Calculations on RbNbTeO6 (P312) with r²SCAN+rVV10 yield a volume of 17 Å³ per atom.
With DFT (r2SCAN), we obtain for thorium manganese copper germanide (ThMnCuGe₂) (P4/nmm, #129) a volume of 18 Å³ per atom.
With r²SCAN+rVV10, we obtain for potassium platinum iodide (K₂PtI₄) (P4/mmm, #123) a volume of 40 Å³ per atom.
Calculations on intermetallic Li₈Fe₃Pd₉ (R3̄m, #166) with DFT (r2SCAN) yield a volume of 14 Å³ per atom.
Calculations on magnesium iridium phosphide (MgIr₂P₂) (P3₁21, #152) with DFT (r2SCAN) yield a volume of 17 Å³ per atom.
Calculations on BeKO₄P (Pna2₁, #33) with DFT (r2SCAN) yield a volume of 12 Å³ per atom. Experiment gives BeKO4P (Pna21) a volume of 12.51 Å³/atom (diffraction).
Calculations on lithium platinum oxide (Li₄PtO₄) (C2/m, #12) with DFT (r2SCAN) yield a volume of 10 Å³ per atom.
With hybrid DFT (HSE06), we obtain for francium sodium actinium chloride (Fr₂NaAcCl₆) (Fm3̄m, #225) a volume of 36 Å³ per atom.
Calculations on potassium copper sulfide (KCuS) (Pnma, #62) with DFT (r2SCAN) yield a volume of 29 Å³ per atom.
With r²SCAN+U, we obtain for barium vanadium molybdenum oxide (Ba₂VMoO₆) (I4/mmm, #139) a volume of 13 Å³ per atom.
Calculations on silver rhodium oxide (AgRhO₃) (R3̄c, #167) with DFT (r2SCAN) yield a volume of 11 Å³ per atom.
Calculations on vanadium cobalt boride (V₅CoB₁₂) (P6/mmm, #191) with DFT (r2SCAN) yield a volume of 8 Å³ per atom.
With DFT (r2SCAN), we obtain for Ca3Ir4Ge4 (I-43m) a volume of 20 Å³ per atom.
With r²SCAN+U, we obtain for K2CoMo3O11 (C2/c) a volume of 12 Å³ per atom.
Calculations on thorium silicide (ThSi) (Pnma, #62) with DFT (r2SCAN) yield a volume of 24 Å³ per atom. Measurements on ThSi (Pnma) find a volume of 24.08 Å³/atom (diffraction).
With r²SCAN+rVV10, we obtain for HScTe (P6̄m2, #187) a volume of 16 Å³ per atom.